DFT results

Crystal	Space group	System	Method	Result	experiment
monoclinic YIn$_{5}$N$_{6}$	P2/m, #10	fixed YSc$_{5}$N$_{6}$ cell	PBEsol	calculated direct gap E$_{g}$,dir 0.572 eV	-
PtHg	P4/mmm	-	PBE	calculated density 18.09 g cm⁻³; mean nearest-neighbour distance 2.917 Å; lattice parameter along the a axis 3.029 Å; c-axis lattice parameter 3.959 Å; ⟨d$_{NN}$⟩ (Pt site, 12-fold coordination) 2.954 Å	a = 2.971, c = 3.825 Å (diffraction)